Calculated properties

## Y3Sc2InN6, (010) thin film, approximately 7 Å in thickness, {110}-oriented in the parent tetragonal frame, aluminum in place of the outermost yttrium
AM05 results
electron affinity (EA): 4.40 eV

## ZnCuSi2O6 (space group Cm)
PBE+D3 results
remark: doubtful: it includes the strain energy of another functional's geometry
ΔHf: -1.83 eV/atom

## tetragonal K5Sr2As3 (space group I4/mmm, #139)
DFT (PBEsol) results
lattice constant a: 5.369 Å
c lattice constant: 24.09 Å
crystallographic density Dx: 2.848 g/cm³
average nearest-neighbor distance: 3.329 Å
separation of the closest pair of atoms: 3.130 Å

## rock salt CsCl (space group Fm-3m, #225), (110) surface plane, film thickness 17.5 Å
DFT (PBE) results
electron affinity (EA): 1.28 eV

## tetragonal NiCuAl2 (space group P4/mmm, #123), (110) surface plane, film thickness 4.1 Å
SevenNet-0 (machine-learned potential) results
γ_surf: 1.23 J m-2

## rhombohedral ordered Mg0.5Cd0.5S0.5Te0.5 (space group R3m, #160), (11-20) surface plane, film thickness 4.3 Å
RPBE+D3 results
remark: doubtful: it includes the strain energy of another functional's geometry
γ_surf: 0.35 J m-2

## TiO2(B) (space group C2/m, #12), (110) surface plane, film thickness 10.7 Å
DFT (PBEsol) results
γ_surf: 0.69 J m-2
experiment: TiO2 (rutile, P42/mnm): mean surface energy = 2.2 J/m² (calorimetry)

## tetragonal Ta3Al5 (space group P4/mmm, #123)
optB88-vdW results
average DOS within approximately ±0.4 eV of the Fermi level: 0.430 states/eV per atom

## Ni3Sn-type LaAl3 (space group P63/mmc)
SevenNet-l3i5 (machine-learned potential) results
ΔHf: -0.47 eV/atom
experiment: formation enthalpy = -176 kJ/mol (powder, direct calorimetry)

## alpha-GeTe (space group R3m, #160), (11-20) surface plane, film thickness 10.4 Å
DFT (PBEsol) results
computed minimum direct band gap: 0.571 eV

## monoclinic ordered W0.5Mo0.5O3 (space group Pm, #6), 2D slab, 2-layer stack
HSE06@PBE results
remark: doubtful
electron affinity (EA): 6.54 eV

## Sn6C5Ge (space group P3m1), B substituting for C (site 5 of 5), 1 in 15
r²SCAN+rVV10 results
lattice constant a: 3.644 Å
c lattice constant: 18.48 Å
doped-site bond distance d_avg, averaged over the 4 nearest neighbours: 2.222 Å
relative variation of the volume per atom: 0.443 %

## orthorhombic RhCo2 (space group Immm, #71)
DFT (PBE) results
net spin moment: 1.43 μ_B/atom

## 24H-CdI2 (space group P3m1), sheet, 4 layers
r²SCAN+D3(BJ) results
average nearest-neighbor distance: 3.001 Å
separation of the outermost nuclei along the surface normal: 24.18 Å
average interlayer distance d: 6.912 Å

## CaSb2 (space group P21/m), (010) surface, 4.3 Å film
PET-OMat-S (machine-learned potential) results
γ_surf: 0.43 J m-2

## Zn, (10-10) thin film, thickness: approx. 12 Å
DFT (PBE) results
lattice constant a: 2.656 Å
b lattice parameter: 4.904 Å
average nearest-neighbor distance: 2.656 Å

## rhombohedral GaAsP2Se6 (space group R3, #146), 2D slab, 2-layer stack
rVV10 results
cleaving energy: 0.34 J m-2

## hexagonal CaMg9Co2 (space group P6/mmm, #191)
DFT-LDA results
remark: doubtful: it includes the strain energy of another functional's geometry
ΔHf: 0.16 eV/atom

## rhombohedral ordered Cs3.5Rb0.5PbCl6 (space group R32, #155)
PET-MAD-S 1.6+D3(BJ) (machine-learned potential) results
ΔHf: -2.12 eV/atom

## trigonal TaWMoN3 (space group P3m1, #156), Na atom occupying a Ta lattice site, 1 out of 4
PET-MAD-S 1.6 (machine-learned potential) results
substitution energy: 0.50 eV

## rock salt BaO
DFT (PBEsol) results
computed VBM–CBM gap: 2.03 eV
experiment: band gap = 3.98 eV (NaCl structure, 2 K, direct, at X)

## monoclinic Ta10NbV (space group C2/m, #12)
DFT-LDA results
remark: doubtful: it includes the strain energy of another functional's geometry
energy of mixing ΔE_mix (reference states: Ta5Nb and Ta5V, both in space group P2/m): 2.483 meV/atom

## CoPdNi (space group P3m1), (11-20) surface, 6.5 Å film
vdW-DF2 results
average DOS within approximately ±0.2 eV of the Fermi level: 1.118 states/eV per atom
spin polarization near the Fermi level: -67.41 %
highest spin moment of any atom: 2.009 Bohr magnetons

## Cs2MnHgF6 (space group Fm-3m)
DFT (PBEsol) results
highest spin moment of any atom: 2.454 Bohr magnetons